DFT results

hexagonal MoSeTe (space group P63mc), (0001) in-plane biaxial strain of -1.6% by PBE+D3(BJ) (remark: without LO-TO splitting) => top optical phonon 326 cm⁻¹
trigonal ordered Ta0.5Nb1.5SiC3 (space group P3m1) by SCAN => density of states within about 0.4 eV of the Fermi level 0.332 states/eV per atom
LiLaSb2O7 (space group I-4m2) by MACE-MPA-0 (machine-learned potential) => elastic constant C44 14.61 GPa, Poisson's ratio (Hill average) 0.284, longitudinal speed of sound in a polycrystal 4.588 km/s, transverse speed of sound in a polycrystal 2.520 km/s, elastic Debye temperature 344.1 K
Na3As-type Rb3Sb, uniaxial strain ε = -1.5% along [1-100] by PBE0@PBE => calculated band gap 1.3 eV [expt.: Rb3Sb (cubic): band gap = 1.0 eV (p-type photocathode)]
tetragonal yttrium ruthenium iron silicide Y2RuFeSi2 (space group P-4m2) by PET-OMat-S (machine-learned potential) => lowest optical phonon at the zone centre (negative if imaginary) 121.6 cm⁻¹
trigonal ordered Hf0.5Zr0.5N (space group P3m1) by revPBE => density of states within about 0.4 eV of the Fermi level 0.266 states/eV per atom
Pb3Se2Te (space group Immm), -2.4% uniaxial strain along [010] by PET-OMat-S (machine-learned potential) => volume 31 Å³ per atom
monoclinic Pt-Au-Sn compound PtAu3Sn4 (space group P2/m) by DFT (LDA) => energy of formation -0.2 eV per atom
Cu2InAlO4 (space group P-3m1), +2% biaxial strain in the (10-10) plane by HSEsol => calculated smallest direct gap 3.042 eV
cubic potassium niobium hydride KNbH3 (space group Pm-3m), (111) in-plane biaxial strain of +2% by PET-OMAD-S (machine-learned potential) (remark: without LO-TO splitting) => top optical phonon 1344 cm⁻¹
Sr2GeMnO6 (space group P-3m1) by DFT-PBEsol (remark: not the ground state) => hole mass (harmonic mean over directions) 2.815 m_e, largest spin moment on one atom 2.372 μB
tetragonal ordered CdSe0.5Te0.5 (space group P-4m2) by DFT-PBE => calculated band gap 0.5 eV
GeSiO4 (space group P21212), +1.2% biaxial strain in the (100) plane by rigid-ion Morse (force field) => volume 9 Å³ per atom
cubic C3Ge5 (space group P-43m) by GFN1-xTB (tight binding) (remark: without LO-TO splitting) => top optical phonon 512 cm⁻¹
orthorhombic ordered In0.5Al0.5P0.5As0.5 (space group Pmm2), uniaxial strain ε = -1% along [100] by DFT-PBE (remark: doubtful) => mean electron mass 0.11 electron masses
HfNPPb, nanosheet, isotropic in-plane strain of +3% by DFT-PBEsol => density of states within about 0.2 eV of the Fermi level 0.172 states/eV per atom
ZnNi2O4 (space group Imma) by DFT-PBE => net moment 0.1 μB per atom
tetragonal lanthanum scandium yttrium oxide La2ScYO6 (space group P4/mmm) by DFT (LDA) => mean electron mass 0.76 electron masses
trigonal ordered W0.5Mo0.5Se1.5Te0.5 (space group P3m1) by GLLB-SC => calculated smallest direct gap 1.606 eV
Sn2GeSiO8 (space group Cmmm), -1.5% biaxial strain in the (010) plane by DFT-PBEsol => lattice constant a 6.267 Å, lattice constant b 6.516 Å, lattice constant c 5.931 Å, density 6.392 g/cm³, mean distance to the nearest neighbour 1.841 Å, shortest distance from O to its first shell of neighbours 1.758 Å
Ga3In3As2Sb4 (space group Cm) by PET-OMAD-S (machine-learned potential) => lowest optical phonon at the zone centre (negative if imaginary) 29.68 cm⁻¹
cubic BaO3Ti by DFT-PBEsol => volume 13 Å³ per atom [expt.: volume = 12.89 Å³/atom (diffraction)]
orthorhombic Ti-Ta compound TiTa (space group Cmmm), uniaxial strain ε = -2.4% along [100] by PET-OMAD-S (machine-learned potential) (remark: without LO-TO splitting) => top optical phonon 179 cm⁻¹
rhombohedral magnesium calcium mercury oxide Mg2CaHgO4 (space group R3m), at a pressure of 5 GPa by DFT-HSE06 => calculated smallest direct gap 2.830 eV
monoclinic indium gallium aluminum nitride InGaAlN3 (space group Cm) by SevenNet-0 (machine-learned potential) => shear modulus (Hill average) 81.56 GPa, Young's modulus (Hill average) 209.9 GPa, Poisson's ratio (Hill average) 0.287, Vickers hardness (empirical estimate) 12.31 GPa, longitudinal speed of sound in a polycrystal 7.002 km/s, transverse speed of sound in a polycrystal 3.830 km/s
orthorhombic ordered HgSe0.75Te0.25 (space group Pmm2) by DFT-PBEsol => volume 30 Å³ per atom
Ga4Sn3Pb (space group I-42m), at 1 GPa by DFT-PBEsol => volume 23 Å³ per atom
orthorhombic cesium lead oxide Cs2PbO3 (space group Cmc21), +2% strain along [001], no Poisson relaxation by DFT-PBE => mean distance to the nearest neighbour 2.446 Å, shortest distance from O to its first shell of neighbours 2.063 Å, longest distance from O to its first shell of neighbours 2.239 Å
CdZnSeTe (space group Pmm2), +1% biaxial strain in the (001) plane by HSE06@PBE => calculated band gap 1.5 eV
orthorhombic Co-Ag compound CoAg (space group Cmmm) by DFT-PBEsol => volume 14 Å³ per atom
Sn2STe (space group P4/mmm), on the lattice of Ge2STe by optB88-vdW => calculated band gap 0.0 eV
cubic tungsten oxide WO3 (space group Pm-3m) by DFT-PBEsol => volume 14 Å³ per atom [expt.: WO3 (P21/c): volume = 13.22 Å³/atom (diffraction)]